ordered Mg₀.₆Zn₀.₄O (C2/m) / SevenNet-0 (machine-learned potential) / bulk elastic modulus 154 GPa
KO3Br (R3m), (11-20) surface, 8.9 Å film / PBEsol+D3 / conduction band minimum below the vacuum level 2.34 eV
AlInCdO₄ (Imma), Cu-for-Cd substitution, 1 out of 4 / PBE / net μ_spin per cell 0.999 μB / maximum local spin moment 0.582 μB
bcc cobalt metal / PBE / electronic DOS in a window of about ±0.4 eV centered on the Fermi energy 1.440 states/eV per atom / spin polarization ratio near the Fermi energy -79.22 % / c11 182.3 GPa / c12 211.2 GPa / c44 130.7 GPa / maximum local spin moment 1.760 μB [experiment: Co (Im-3m): ordered moment 1.7 μB (film, for Co)]
Sr2HfTiO6 (I4/m) / PBEsol / lattice constant a 5.599 Å / length of lattice vector c 8.050 Å / crystal density 6.549 g/cm^3 / mean nearest-neighbour distance 2.095 Å / average distance d_avg from Sr to the 12 nearest atoms 2.823 Å
Pb2TiHfO6 (Pmm2), neutral O interstitial, 30-atom cell / LDA / maximum host-atom displacement 0.716 Å
Al₂V₃TiC₂ (P3m1), Ga-for-Al substitution (next to 6 Al and 6 V), 1 out of 8 / PET-OMat-S (machine-learned potential) / energy of substitution 0.02 eV
LuYTa2O8 (C2) / PBE / calculated largest gap near E_F 4.134 eV / calculated gap between the highest occupied and lowest unoccupied levels 4.134 eV
ordered Zr₀.₅Hf₀.₅O₂ (Pmmn) / MACE-MPA-0 (machine-learned potential) / enthalpy of formation -3.59 eV atom⁻¹
GaIn₂PAs₂ (P3m1), Pb-for-In substitution (next to 3 As and 1 P), 1 out of 8 / PBE / energy of substitution 1.12 eV
IrNi (P4/mmm) / rSCAN (remark: doubtful: the cell and its end members may not have kept one structure) / mixing energy relative to Ir and Ni in the Fm3̄m structure 56.79 meV per atom
YCN (C2/m), (010)-oriented surface, 9.3 Å slab / rev-vdW-DF2 (remark: doubtful: it includes the strain energy of another functional's geometry) / surface formation energy 1.43 J/m²
CdI2-type stannic selenide, 2D sheet, layer count 3 / PBE+D3(BJ) / cleaving energy 0.38 J/m²
wurtzite BP (P63mc), Te substituting for P, 1 in 18 / PBE / energy of substitution 3.72 eV
WGeSi (I4mm), (100)-oriented surface, 4.9 Å slab / PBEsol / surface formation energy 2.42 J/m²
SnZrSe₄ (P2/m), 2D sheet, 1L / optB88-vdW / electronic DOS in a window of about ±0.2 eV centered on the Fermi energy 0.220 states/eV per atom
iron orthotantalate (Cmcm) / PBE / cell volume per atom 13.6 Å³/atom
rock-salt SnSe (Fm-3m) / HSE06 (remark: doubtful: the gap is so narrow that the bands may be crossed or inverted) / calculated electronic band gap 0.09 eV [experiment: SnSe (orthorhombic distorted rock salt): band gap 0.9 eV (300 K, indirect)]
MoSeTe, 2D sheet / PBEsol / lattice constant a 3.380 Å / mean nearest-neighbour distance 2.586 Å / thickness d from the bottommost to the topmost atom 3.473 Å / average distance d_avg from Se to the 3 nearest atoms 2.531 Å
Al₂In₂P₃As (R3m), Cd-for-Al substitution (next to 3 As and 1 P), 1 out of 8 / PBE (remark: doubtful: the moment doesn't fit the electron count, so bands are partly filled on this k-mesh) / calculated largest gap near E_F 0.861 eV / calculated gap between the highest occupied and lowest unoccupied levels 0.000 eV
ReMoS₂Te₂ (Imm2), (110)-oriented surface, 10.2 Å slab / PBE / calculated electronic band gap 0.21 eV
Ni₂LuGe₂ (I4/mmm) / r2SCAN / electronic DOS in a window of about ±0.2 eV centered on the Fermi energy 0.602 states/eV per atom
1T-PtSe2 (P-3m1) / r2SCAN+rVV10 (remark: doubtful: it includes the strain energy of another functional's geometry) / enthalpy of formation -0.43 eV atom⁻¹
ordered ZnS₀.₅Se₀.₅ (P3m1), (112̄0)-oriented surface, 7.8 Å slab / PBEsol / mean nearest-neighbour distance 2.301 Å / film thickness measured between the outermost atomic centers 6.379 Å / smallest interatomic separation 2.239 Å